Task: estimate the rSCAN result for orthorhombic TeSeMoO9 (Amm2).
Answer: theoretical E_gap 0.00 eV

Task: estimate the PBEsol+D3(BJ)-ATM result for delafossite ScCuO2 (R-3m) (shear strain of +2.25% between the [11-20] and [1-100] directions).
Answer: strain energy per atom 1.458 meV per atom and τ 1.687 GPa

In the lab, unstrained MnNi3 (Cu3Au(L1_2) type, ordered, Pm-3m) shows a saturation moment per atom of 1.1 μB (extrapolated to 0 K, highest reported value).
Task: estimate the DFT (LDA) result for cubic MnNi3 (Pm-3m) (same cell size and shape as MnPt3).
Answer: magnetization M 1.37 μB/atom

Task: estimate the DFT-PBE result for monoclinic La2LuAlO6 (Cm).
Answer: ρ 6.465 g/cm^3, mean nearest-neighbour (NN) spacing 2.080 Å, lattice constant a 12.76 Å, b lattice parameter 3.753 Å, unit-cell parameter c 6.295 Å and conventional unit cell angle β 101.1 °

Task: estimate the DFT-PBE result for Cs4InNbBr12 (R-3m) (+1.6% uniaxial strain along [11-20], other dimensions held) (remark: doubtful).
Answer: harmonic mean of the directional hole effective masses 2.291 m_e

Task: estimate the MACE-MPA-0 (machine-learned potential) result for Si5CGe4 (R3m) (-1% uniaxial strain along [0001]).
Answer: strain energy per atom 0.772 meV per atom and uniaxial normal stress (compression negative) -1.273 GPa

In experiments on unstrained Sn (I4/mmm), the volume is 29.51 Å³/atom (diffraction).
Q: What does DFT (LDA) give for bct tin (I4/mmm) (ε_biax = -1.2% in the (110) plane)?
A: The cell volume per atom is 25.5 Å³/atom.

Task: estimate the PET-OMat-S (machine-learned potential) result for CdMnS2 (C2/m) (+2% biaxial strain in the (001) plane).
Answer: cell volume per atom 19.8 Å³/atom

As measured, In0.5Al0.5P (zincblende random alloy, F-43m) has a smallest direct gap of 2.6 eV (film, low-temperature optical absorption).
Q: What does HSE06@PBE give for CuPt-type In0.5Al0.5P?
A: The theoretical smallest direct gap is 2.393 eV.

Task: estimate the DFT-PBE result for Na3LiCl4 (P-43m).
Answer: formation energy -1.78 eV/atom

Q: What does DFT-r2SCAN give for tetragonal ordered GaP0.75As0.25 (I-42m)?
A: The harmonic mean of the directional hole effective masses is 0.203 m_e, the shear modulus (VRH average) is 55.36 GPa, the Young's modulus E in the Hill approximation is 136.3 GPa, the elastic modulus C11 is 136.6 GPa and the elastic modulus C12 is 58.17 GPa.

Task: estimate the MACE-MPA-0 (machine-learned potential) result for SrCaRu2O6 (Amm2).
Answer: cell volume per atom 12.1 Å³/atom

Task: estimate the SevenNet-l3i5 (machine-learned potential) result for AlB2-type scandium diboride (P6/mmm) (uniaxial strain ε = +2% along [11-20]).
Answer: softest optical mode frequency at q = 0 (negative if unstable) 345.6 1/cm

Q: What does DFT (LDA) give for orthorhombic InGa2As2Sb (Imm2)?
A: The bulk elastic modulus is 61 GPa.

Task: estimate the DFT-PBEsol result for rhombohedral Er2CuAl3 (R-3m).
Answer: magnetization M 0.82 μB/atom

Q: What does DFT-PBE give for trigonal Na2PdC2 (P-3m1) (remark: doubtful)?
A: The harmonic mean of the directional hole effective masses is 0.805 m_e.

Task: estimate the EAM (force field) result for W7Mo (P-4m2) (+3% uniaxial strain along [110], other dimensions held).
Answer: strain energy per atom 20.23 meV per atom and uniaxial normal stress (compression negative) 12.88 GPa

Q: What does PET-OMat-S (machine-learned potential) give for tetragonal B2S2Te (I4_1md)?
A: The cell volume per atom is 17.1 Å³/atom.

Task: estimate the DFT-PBEsol result for monoclinic Pd5CoSi2Ge (Pm).
Answer: mean density of states in a window of roughly ±0.2 eV centred on E_F 0.463 states/eV per atom

Task: estimate the DFT-PBE result for In2GaAlS6 (R3) (remark: doubtful: it includes the strain energy of another functional's geometry).
Answer: formation energy -0.75 eV/atom

Task: estimate the SevenNet-0 (machine-learned potential) result for orthorhombic MoSiO4 (Cmmm).
Answer: cell volume per atom 9.8 Å³/atom

Task: estimate the DFT-HSE06 result for a two-dimensional crystal of tin monosulfide (SnS) (uniaxial strain ε_xx = +0.8%, x ∥ shortest lattice vector).
Answer: theoretical smallest direct gap 1.881 eV

Q: What does DFT-PBE give for trigonal Cs2RbGe3I9 (P-3m1)?
A: The elastic modulus C13 is 12.77 GPa, the elastic modulus C33 is 28.54 GPa and the elastic modulus C44 is 12.87 GPa.

Measurements on Tl3AsS3 (R3m) at ambient pressure find a melting point of 598 K (DTA and sealed-tube runs).
Q: What does DFT-r2SCAN give for ellisite (Tl3AsS3) (P = 6 GPa)?
A: The temperature of fusion (T_fus) is 900.5 K.

Task: estimate the r2SCAN+D3(BJ) result for HfSnS4 (P-3m1) (+0.8% uniaxial strain along [11-20]).
Answer: strain energy per atom 0.565 meV per atom and uniaxial normal stress (compression negative) 1.068 GPa

Q: What does DFT-PBEsol give for Ga2AlP3 (I-4m2) (on the lattice of Ga2AlAs3)?
A: The CBM effective mass is 0.09 m_e.

Task: estimate the DFT-PBE result for monoclinic Ba2Sn2N3F3 (Cm) (remark: doubtful).
Answer: mean density of states in a window of roughly ±0.2 eV centred on E_F 0.244 states/eV per atom

Q: What does DFT-PBE give for calcite-type manganese carbonate?
A: The magnetization M is 0.00 μB/atom.

Task: estimate the rigid-ion Morse (force field) result for rhombohedral Zn2SnGeO6 (R3).
Answer: shear modulus (VRH average) 72.11 GPa, Young's modulus E in the Hill approximation 188.9 GPa, elastic modulus C11 332.8 GPa, elastic modulus C12 131.4 GPa, elastic modulus C13 80.83 GPa and elastic modulus C33 259.6 GPa

Task: estimate the AM05 result for cubic TaWMoRu (F-43m).
Answer: cell volume per atom 15.4 Å³/atom

Q: What does optB86b-vdW give for PaIr3 (Pm-3m)?
A: The mean density of states in a window of roughly ±0.2 eV centred on E_F is 0.489 states/eV per atom and the average Fermi velocity is 6.132 10⁵ m/s.

Q: What does DFT-PBEsol give for a two-dimensional crystal of HfVS4 (biaxially strained in plane by +1%)?
A: The magnetization M is 0.17 μB/atom.